When SnS2 (I-42d, no. 122) ((001) in-plane biaxial strain of -1.2%) is calculated with PBE (remark: without LO-TO splitting), the highest Γ-point phonon frequency is 337 1/cm. Measurements on unstrained SnS2 (P-3m1) find a highest zone-centre phonon of 339 cm⁻¹ (single crystal, room-temperature far-infrared reflectivity).
We ran PET-OMat-S (machine-learned potential) on rock-salt LiBr (Fm-3m) (+3.6% shear strain between [001] and [110]) (remark: without LO-TO splitting) and found that its highest Γ-point phonon frequency is 144 1/cm. In the lab, LiBr (Fm-3m) shows a highest zone-centre phonon of 170 cm⁻¹ (film, far-infrared transmission).
We ran PBE on WHfN2 (P-6m2, no. 187) (remark: without LO-TO splitting) and found that its highest Γ-point phonon frequency is 597 1/cm.
When BC2N (P222_1, no. 17) is calculated with PBE (remark: without LO-TO splitting), the highest Γ-point phonon frequency is 1224 1/cm.
We ran SevenNet-0 (machine-learned potential) on CuSbOSe (R3m, no. 160) (remark: without LO-TO splitting) and found that its highest Γ-point phonon frequency is 275 1/cm.
We ran PET-OMat-S (machine-learned potential) on Ta2AlLaS8 (Cm, no. 8) (remark: without LO-TO splitting) and found that its highest Γ-point phonon frequency is 476 1/cm.
We ran RPBE on hcp Ir (P63/mmc) (remark: without LO-TO splitting) and found that its highest Γ-point phonon frequency is 189 1/cm.
We ran GFN1-xTB (tight binding) on GaAlP2 (P3m1) (remark: without LO-TO splitting) and found that its highest Γ-point phonon frequency is 370 1/cm.
When CdCa3O4 (Cmmm, no. 65) (-0.5% uniaxial strain parallel to [100]) is calculated with PET-OMAD-S (machine-learned potential) (remark: without LO-TO splitting), the highest Γ-point phonon frequency is 458 1/cm.
When hexagonal diamond Si (P63/mmc) (+3.6% biaxial strain in the (0001) plane, other dimensions held) is calculated with spline MEAM (force field) (remark: without LO-TO splitting), the highest Γ-point phonon frequency is 461 1/cm. Experiment gives unstrained Si (4-layer polytype, P63/mmc) a highest zone-centre phonon of 516 cm⁻¹ (powder, Raman at room temperature).
We ran PBE on YRbOTe (Pmm2, no. 25) (-2.25% biaxial strain in (001), no Poisson relaxation) (remark: without LO-TO splitting) and found that its highest Γ-point phonon frequency is 395 1/cm.
We ran PBE on SiSn (P6_3mc, no. 186) (+1% biaxial strain in (0001), no Poisson relaxation) (remark: without LO-TO splitting) and found that its highest Γ-point phonon frequency is 329 1/cm.
We ran PBE on PbTe (P6_3/mmc, no. 194) (remark: without LO-TO splitting) and found that its highest Γ-point phonon frequency is 103 1/cm. In the lab, PbTe (rocksalt, Fm-3m) shows a highest zone-centre phonon of 31.46 cm⁻¹ (296 K, inelastic neutron scattering).
When rutile SnO2 (P4_2/mnm, no. 136) ((001) in-plane biaxial strain of +2%) is calculated with rigid-ion Morse (force field) (remark: without LO-TO splitting), the highest Γ-point phonon frequency is 812 1/cm. As measured, unstrained SnO2 (rutile, P42/mnm) has a highest zone-centre phonon of 776 cm⁻¹ (B2g Raman).
We ran PBE+D3 on Zn2HgSe3 (Immm, no. 71) (remark: without LO-TO splitting) and found that its highest Γ-point phonon frequency is 186 1/cm.
We ran r2SCAN on Pb2RbPBr2 (P-6m2, no. 187) ((0001) in-plane biaxial strain of -2%) (remark: without LO-TO splitting) and found that its highest Γ-point phonon frequency is 231 1/cm.